First-principles data

r2SCAN, from the Fermi surface predicts that Hf2Au (I4/mmm) has a mean intraband plasma frequency of 3.80 eV.

r2SCAN, from the Fermi surface predicts that Mg2B (P-3m1) has a mean intraband plasma frequency of 5.94 eV.

r2SCAN, from the Fermi surface gives BaSrZrNbO6 (P4mm) a mean intraband plasma frequency of 2.65 eV.

r2SCAN+rVV10, from the Fermi surface predicts that Cu3GeH (Pm-3m) has a mean intraband plasma frequency of 7.70 eV.

r2SCAN, from the Fermi surface gives HfTaPt6 (P63/mmc) a mean intraband plasma frequency of 2.43 eV.

r2SCAN, from the Fermi surface predicts that MnP-type NiSi (Pnma) has a mean intraband plasma frequency of 5.43 eV. Experiment gives it a plasma energy of 3.8 eV (Drude fit to optical constants).

r2SCAN, from the Fermi surface predicts that Nb2Te (C2/m) has a mean intraband plasma frequency of 2.15 eV.

r2SCAN, from the Fermi surface gives CaIrB (Cmce) a mean intraband plasma frequency of 2.93 eV.

r2SCAN, from the Fermi surface gives CrB-type niobium monoboride (Cmcm) a mean intraband plasma frequency of 4.91 eV.

r2SCAN, from the Fermi surface gives In3Se4 (R-3m) a mean intraband plasma frequency of 3.30 eV.

r2SCAN, from the Fermi surface predicts that BaAuZn (P63/mmc) has a mean intraband plasma frequency of 4.80 eV.

r2SCAN, from the Fermi surface predicts that Ni4AlGe3 (Cm) has a mean intraband plasma frequency of 4.84 eV.

r2SCAN, from the Fermi surface gives Ni5GaAl2 (Cmmm) a mean intraband plasma frequency of 3.97 eV.

r2SCAN, from the Fermi surface gives Ag3In2 (P-3m1) a mean intraband plasma frequency of 6.50 eV.

r2SCAN, from the Fermi surface gives Zr5BSb3 (P63/mcm) a mean intraband plasma frequency of 2.43 eV.

r2SCAN, from the Fermi surface predicts that MgNb3N4 (Cmmm) has a mean intraband plasma frequency of 5.48 eV.

r2SCAN, from the Fermi surface gives Cs4BaI5 (R-3m) a mean intraband plasma frequency of 1.54 eV.

r2SCAN, from the Fermi surface predicts that Sc2Pd3Ga (P-3m1) has a mean intraband plasma frequency of 4.75 eV.

r2SCAN+rVV10, from the Fermi surface gives NdW6S8 (R-3) a mean intraband plasma frequency of 1.61 eV.

r2SCAN, from the Fermi surface gives Sc3SiS2 (Immm) a mean intraband plasma frequency of 4.14 eV.

r2SCAN, from the Fermi surface gives Nb2NiAs (P2_1/m) a mean intraband plasma frequency of 3.17 eV.

r2SCAN+rVV10, from the Fermi surface predicts that Na6GaGe2 (R-3m) has a mean intraband plasma frequency of 2.95 eV.

r2SCAN, from the Fermi surface predicts that Zr4Ni3Rh (Pmm2) has a mean intraband plasma frequency of 3.35 eV.

r2SCAN, from the Fermi surface gives Heusler LiAg2Sn a mean intraband plasma frequency of 7.25 eV.